Computed values

AuGaO2 (R3m) was studied in LDA (remark: doubtful), where its density of states within about 0.2 eV of the Fermi level equals 0.314 states/eV per atom.
Within PBEsol, rock-salt tantalum carbide is found to have a density of states within about 0.2 eV of the Fermi level of 0.315 states/eV per atom and a mean Fermi velocity of 9.576 10⁵ m/s.
Within RPBE, γ-MoNi3 is found to have a density of states within about 0.2 eV of the Fermi level of 0.865 states/eV per atom.
LiFeP (P4/nmm) was studied in rSCAN, where its density of states within about 0.2 eV of the Fermi level equals 0.480 states/eV per atom.
Within GFN1-xTB (tight binding), Si2CGe (P3m1) (external pressure of 12 GPa) is found to have a density of states within about 0.2 eV of the Fermi level of 0.223 states/eV per atom.
CaTiB4C4 (P4/m) (-3% biaxial strain in the (001) plane, other dimensions held) was studied in LAK, where its density of states within about 0.2 eV of the Fermi level equals 0.129 states/eV per atom.
Within PBE, NbMoN2 (P-6m2) (on the lattice of HfMoN2) is found to have a density of states within about 0.2 eV of the Fermi level of 0.511 states/eV per atom and a mean Fermi velocity of 3.553 10⁵ m/s.
Within rVV10, TiSSe (P-3m1) (at the lattice parameters of SnSSe) (remark: doubtful) is found to have a density of states within about 0.2 eV of the Fermi level of 0.266 states/eV per atom.
MnFe2CoB2 (Cm) (-0.8% biaxial strain in the (001) plane) was studied in r2SCAN, where its density of states within about 0.2 eV of the Fermi level equals 0.527 states/eV per atom, its spin polarisation near the Fermi level equals -51.22 % and its largest spin moment on one atom equals 2.805 μB.
Within PBE, ScGa2AlO6 (P4/mmm) (external pressure of 9 GPa) is found to have a density of states within about 0.2 eV of the Fermi level of 0.562 states/eV per atom.
Within WC, WGeSi (Cmcm) (uniaxial [100] strain of +1.6%) (remark: doubtful) is found to have a density of states within about 0.2 eV of the Fermi level of 0.148 states/eV per atom.
Within TPSS, L12 Fe3Pt (Pm-3m) (-2% uniaxial strain along [001]) is found to have a density of states within about 0.2 eV of the Fermi level of 1.046 states/eV per atom, a spin polarisation near the Fermi level of -52.53 % and a largest spin moment on one atom of 2.644 μB. When unstrained Fe3Pt (Pm-3m) is measured, the ordered moment is 2.7 μB (for Fe).
bcc molybdenum was studied in LDA, where its density of states within about 0.2 eV of the Fermi level equals 0.621 states/eV per atom and its mean Fermi velocity equals 8.178 10⁵ m/s.
WMo (Cmme) (at 6 GPa) was studied in PBEsol, where its density of states within about 0.2 eV of the Fermi level equals 0.547 states/eV per atom and its mean Fermi velocity equals 7.495 10⁵ m/s.
RuPt (P-6m2) (+1.5% biaxial strain in the (11-20) plane) was studied in r2SCAN+SOC, where its density of states within about 0.2 eV of the Fermi level equals 1.354 states/eV per atom and its mean Fermi velocity equals 3.470 10⁵ m/s.
InSbTe3 (Cm) (external pressure of 1 GPa) was studied in LDA, where its density of states within about 0.2 eV of the Fermi level equals 0.294 states/eV per atom.